{"formula": "cadmium cyanamide", "sg": "R-3m", "measured": "volume 13.10 Å³/atom (diffraction)", "xc": "PBEsol", "volume [Å³/atom]": 13.1}
{"formula": "NaCl-type magnesium selenide", "case": "(110)-plane biaxial strain: +1.5%", "measured": "unstrained MgSe (zinc blende, F-43m): band gap 4.05 eV (300 K)", "xc": "SCAN", "calculated band gap [eV]": 2.27}
{"formula": "Al2TeSe4", "sg": "I4/m", "case": "ε_[110] = -3%, uniaxial", "xc": "r2SCAN", "remark": "without LO-TO splitting", "highest zone-center phonon frequency [cm-1]": 416}
{"formula": "K2RbCsOI2", "sg": "I4mm", "xc": "rSCAN", "mean electron effective mass [m_e]": 0.36}
{"formula": "CoLi2Sr2O2S2", "sg": "I4/mmm", "case": "uniaxial strain ∥ [001]: +1.5%, transverse dimensions constant", "xc": "PBEsol", "lowest optical phonon at the zone centre (negative if imaginary) [cm⁻¹]": 97.37}
{"formula": "Hg2Pb3Se5", "sg": "R3m", "xc": "LDA", "formation energy [eV/atom]": -0.20}
{"formula": "Ni3Co", "sg": "R-3m", "case": "(0001)-plane biaxial strain: +1.6%", "measured": "unstrained Ni3Co (Fm-3m): ordered moment 1.9 μB (for Co, neutron diffraction)", "xc": "PBEsol", "density of states within about 0.2 eV of the Fermi level [states/eV per atom]": 1.284, "mean Fermi velocity [10⁵ m/s]": 2.840, "spin polarisation near the Fermi level [%]": -73.86, "largest spin moment on one atom [μB]": 1.727, "energy relative to the unstrained cell [meV/atom]": 8.243, "mean in-plane stress, positive in tension [GPa]": 7.525}
{"formula": "Cu2TaZr3Hf2", "sg": "I4mm", "xc": "r2SCAN+SOC", "formation energy [eV/atom]": -0.01}
{"formula": "In2AlAsSb2", "sg": "I-4m2", "xc": "PET-OMat-S (machine-learned potential)", "volume [Å³/atom]": 32.0}
{"formula": "B2 PtSc", "sg": "Pm-3m", "xc": "optB88-vdW", "bulk modulus [GPa]": 143}
{"formula": "BiLi2NaBr6", "sg": "R-3", "xc": "PET-OMat-S (machine-learned potential)", "elastic constant C44 [GPa]": 7.84, "Poisson's ratio (Hill average)": 0.220, "longitudinal speed of sound in a polycrystal [km/s]": 2.528, "transverse speed of sound in a polycrystal [km/s]": 1.515, "elastic Debye temperature [K]": 159.6}
{"formula": "SnSr4Te5", "sg": "I4/mmm", "xc": "r2SCAN+SOC", "remark": "doubtful: it includes the strain energy of another functional's geometry", "formation energy [eV/atom]": -1.66}
{"formula": "rhombohedral LAO", "measured": "formation enthalpy -3588 kJ/mol for La2Al2O6 (298 K)", "xc": "PBEsol", "formation energy [eV/atom]": -3.40}
{"formula": "SnPb4Te5", "sg": "R-3m", "case": "(0001)-plane biaxial strain: -2%", "xc": "GFN1-xTB (tight binding)", "energy relative to the unstrained cell [meV/atom]": 5.142, "mean in-plane stress, positive in tension [GPa]": -1.363}
{"formula": "BiAgF4", "sg": "I4_1/amd", "xc": "PBEsol", "elastic constant C13 [GPa]": 62.49, "elastic constant C33 [GPa]": 135.1, "elastic constant C44 [GPa]": 21.28, "Poisson's ratio (Hill average)": 0.378, "longitudinal speed of sound in a polycrystal [km/s]": 3.886, "transverse speed of sound in a polycrystal [km/s]": 1.723}
{"formula": "AlNb2MoC2", "sg": "P3m1", "xc": "HSEsol", "calculated band gap [eV]": 0.00}
{"formula": "RhRuFeGe", "sg": "F-43m", "xc": "PBEsol+SOC", "net magnetic moment [μB/atom]": 1.06}
{"formula": "Cu3K2CsAs2", "sg": "R-3m", "case": "pressure: 8 GPa", "xc": "r2SCAN", "remark": "without LO-TO splitting", "highest zone-center phonon frequency [cm-1]": 332}
{"formula": "ZnCa2F6", "sg": "P-3m1", "xc": "PET-MAD-S 1.6 (machine-learned potential)", "volume [Å³/atom]": 11.6}
{"formula": "Ru2CuAl", "sg": "P4mm", "case": "on the lattice of Ag2CuAl", "xc": "MS-B86bl", "density of states within about 0.2 eV of the Fermi level [states/eV per atom]": 0.437, "mean Fermi velocity [10⁵ m/s]": 2.157}
{"formula": "ordered Ba0.75Ca0.25S", "sg": "Cmmm", "xc": "PBEsol", "elastic Debye temperature [K]": 279.4}
{"formula": "AgCaAs", "sg": "I4/mmm", "case": "with the lattice vectors of CaLiAs", "xc": "r2SCAN", "remark": "without LO-TO splitting", "highest zone-center phonon frequency [cm-1]": 205}
{"formula": "AlZnCuTi", "sg": "Pmmm", "case": "with the lattice vectors of TiAuZnAl", "xc": "HSE06", "calculated band gap [eV]": 0.00}
{"formula": "ZnCuLaMg", "sg": "F-43m", "xc": "PBEsol", "density of states within about 0.2 eV of the Fermi level [states/eV per atom]": 0.488, "mean Fermi velocity [10⁵ m/s]": 4.402, "shear modulus (Hill average) [GPa]": 25.92, "Young's modulus (Hill average) [GPa]": 68.41, "elastic constant C11 [GPa]": 98.54, "elastic constant C12 [GPa]": 45.74}
{"formula": "RhNaTe2", "sg": "R-3m", "xc": "r2SCAN+D3(BJ)-ATM", "remark": "doubtful", "static dielectric constant": 19.2}
{"formula": "TaCs3Te2Po2", "sg": "Fmm2", "xc": "optB88-vdW", "lowest optical phonon at the zone centre (negative if imaginary) [cm⁻¹]": 22.18}
{"formula": "In2Te", "sg": "Cmcm", "case": "(100)-plane biaxial strain: -1%", "xc": "PET-OMAD-S (machine-learned potential)", "volume [Å³/atom]": 28.7}
{"formula": "Pb2ZnBeP2As2", "sg": "P1", "xc": "optPBE-vdW", "formation energy [eV/atom]": -0.03}
{"formula": "PbAlMn", "sg": "Pnma", "xc": "HSEsol", "calculated band gap [eV]": 0.00}
{"formula": "Ni2MnGd2", "sg": "Immm", "xc": "MACE-MPA-0 (machine-learned potential)", "remark": "doubtful: it relaxed to a cell whose proportions differ from the given one's by over 8%", "volume [Å³/atom]": 19.2}
{"formula": "WZnAl2", "sg": "I-4m2", "case": "+2% biaxial strain in the (001) plane", "xc": "SOGGA", "remark": "without LO-TO splitting", "highest zone-center phonon frequency [cm-1]": 338}
{"formula": "Zr3B4", "sg": "Immm", "xc": "HSE06", "volume [Å³/atom]": 12.0}